{"compound": "Zr8CN7", "space_group": "C2/m", "method": "r2SCAN", "DOS near EF (about ±0.4 eV) [states/eV per atom]": 0.301}
{"compound": "ordered Ba0.5Ca0.5Hf0.5Zr0.5O3", "space_group": "Pmmm", "method": "PBE0@PBE", "calculated band gap Eg [eV]": 6.0}
{"compound": "YAlO3", "space_group": "P3m1", "method": "SevenNet-0+D3(BJ) (machine-learned potential)", "lowest zone-center optical phonon frequency (negative if imaginary) [1/cm]": 141.9}
{"compound": "Fe3Ru3Sc2C2", "space_group": "P-4m2", "method": "r2SCAN", "remark": "doubtful", "V/N [Å^3/atom]": 13}
{"compound": "ZnGaAlO4", "space_group": "R3m", "system": "-1.5% [11-20] uniaxial strain", "method": "PET-OMat-S (machine-learned potential)", "strain energy [meV per atom]": 1.002, "uniaxial stress (tension positive) [GPa]": -2.018}
{"compound": "LiCsS", "space_group": "P63/mmc", "method": "PBE", "calculated band gap Eg [eV]": 2.3}
{"compound": "P5Cl2", "space_group": "R-3m", "method": "PBE+D3(BJ)", "DOS near EF (about ±0.2 eV) [states/eV per atom]": 0.359}
{"compound": "ordered Mg0.25Zn0.75O", "space_group": "Cm", "method": "PBE", "V/N [Å^3/atom]": 12}
{"compound": "WTiO4", "space_group": "Cmmm", "method": "PBE", "density of states at the Fermi level [states/eV per atom]": 0.647}
{"compound": "Co3Mn3AsP2", "space_group": "P-6", "method": "PBEsol", "DOS near EF (about ±0.2 eV) [states/eV per atom]": 0.577, "largest atomic spin magnetic moment [μ_B]": 2.709}
{"compound": "willemite-II trisilicon tetranitride", "space_group": "I-43d", "system": "pressurized to 8 GPa", "method": "MS2", "V/N [Å^3/atom]": 9, "experiment": "Si3N4 (P63/m) at ambient pressure: volume 10.39 Å³/atom (150 K, diffraction)"}
{"compound": "ordered LiTa0.5Nb0.5O3", "space_group": "R-3", "system": "-1.2% [0001] uniaxial strain", "method": "PBEsol", "lowest zone-center optical phonon frequency (negative if imaginary) [1/cm]": -84.06, "average high-frequency dielectric constant": 5.904, "long-wavelength refractive index n∞ averaged over polarisation directions": 2.430, "ne − no": 0.091}